Simulation summary

Crystal  Space group  System  Functional  Remark  Result  lab value
ZrTiCl8  P2  1 + 1 superlattice  LDA  doubtful  hole effective mass m_h* harmonically averaged over directions 1.430 m₀  -
ordered Mg0.5Zn0.5Sn0.5Si0.5O3  R3  superlattice, 1/1 stacking  PBE  doubtful  hole effective mass m_h* harmonically averaged over directions 2.194 m₀  -
Ag4TiSe4  I-42m  -  PBEsol  doubtful  hole effective mass m_h* harmonically averaged over directions 2.314 m₀  -
CuGaSeS  P-4  superlattice, 2/2 stacking  PBEsol  doubtful: the gap is so narrow that the bands may be inverted  hole effective mass m_h* harmonically averaged over directions 0.137 m₀  -
Si2N2O (disilicon dinitride oxide)  Cmc21  -  r²SCAN  -  hole effective mass m_h* harmonically averaged over directions 2.507 m₀  -
ordered Mg0.5Cd0.5SiP2  I-4  -  PBEsol  -  hole effective mass m_h* harmonically averaged over directions 0.335 m₀  -
CuAgAl2Se4  I-4  1 + 1 superlattice  PBE  -  hole effective mass m_h* harmonically averaged over directions 0.392 m₀  -
ordered Cd0.5Hg0.5S0.75Se0.25  Amm2  superlattice, 1/1 stacking  r²SCAN  -  hole effective mass m_h* harmonically averaged over directions 0.126 m₀  -
ordered KCl0.5I0.5  R-3m  -  LDA  doubtful  hole effective mass m_h* harmonically averaged over directions 1.017 m₀  -
HfZrGeSiO8  I-4  1 + 1 superlattice  r²SCAN  doubtful  hole effective mass m_h* harmonically averaged over directions 1.530 m₀  -
ordered BTa0.5Nb0.5O4  Pmma  superlattice, 2/2 stacking  PBEsol  doubtful  hole effective mass m_h* harmonically averaged over directions 1.904 m₀  -
ordered In0.5Ga0.5AlO3  Cm  superlattice, 1/1 stacking  optB86b-vdW  -  hole effective mass m_h* harmonically averaged over directions 3.284 m₀  -
ordered Sn0.5Ge0.5Te0.25S0.25Se0.5  Pm  superlattice, 2/2 stacking  rev-vdW-DF2  doubtful: the gap is so narrow that the bands may be inverted  hole effective mass m_h* harmonically averaged over directions 0.306 m₀  -
LiScS2  P-6m2  -  PBEsol  -  hole effective mass m_h* harmonically averaged over directions 0.719 m₀  -
ordered In0.25Ga0.25Al0.5P  Pm  superlattice, 3/3 stacking  PBEsol  -  hole effective mass m_h* harmonically averaged over directions 0.358 m₀  -
CsLuSeS  P2/m  1 + 1 superlattice  LAK  -  hole effective mass m_h* harmonically averaged over directions 0.518 m₀  -
ScAlO3 (scandium aluminate)  Pm-3m  -  PBEsol  -  hole effective mass m_h* harmonically averaged over directions 0.629 m₀; G_H 139.1 GPa; polycrystalline Young's modulus (Hill) 343.9 GPa; elastic modulus C11 422.2 GPa; elastic modulus C12 114.2 GPa; elastic modulus C44 130.1 GPa  ScAlO3 (perovskite, Pnma): shear modulus = 140 GPa (isotropic aggregate value)
defect chalcopyrite cadmium thiogallate  I-4  -  PBE  -  hole effective mass m_h* harmonically averaged over directions 0.521 m₀  hole mass = 0.59 m_e (single crystal, 10 K, analysis of measured exciton spectra)
Li3PSe2S2  Fmm2  1 + 1 superlattice  PBE  -  hole effective mass m_h* harmonically averaged over directions 1.198 m₀  -
Zn2GeSe2S2  Fmm2  superlattice, 1/1 stacking  PBE+D3+U  doubtful  hole effective mass m_h* harmonically averaged over directions 0.424 m₀  -
LaScO3 (lanthanum scandate)  P63/mmc  -  PW91  -  hole effective mass m_h* harmonically averaged over directions 1.944 m₀  -
CaSrSi  Pnma  -  PBE  -  hole effective mass m_h* harmonically averaged over directions 0.352 m₀  -
ordered Ba0.5Sr0.5O2  Pmmn  superlattice, 2/2 stacking  PBE  doubtful  hole effective mass m_h* harmonically averaged over directions 3.007 m₀  -
YAlO3 (yttrium orthoaluminate)  R-3c  -  r²SCAN  -  hole effective mass m_h* harmonically averaged over directions 0.950 m₀  -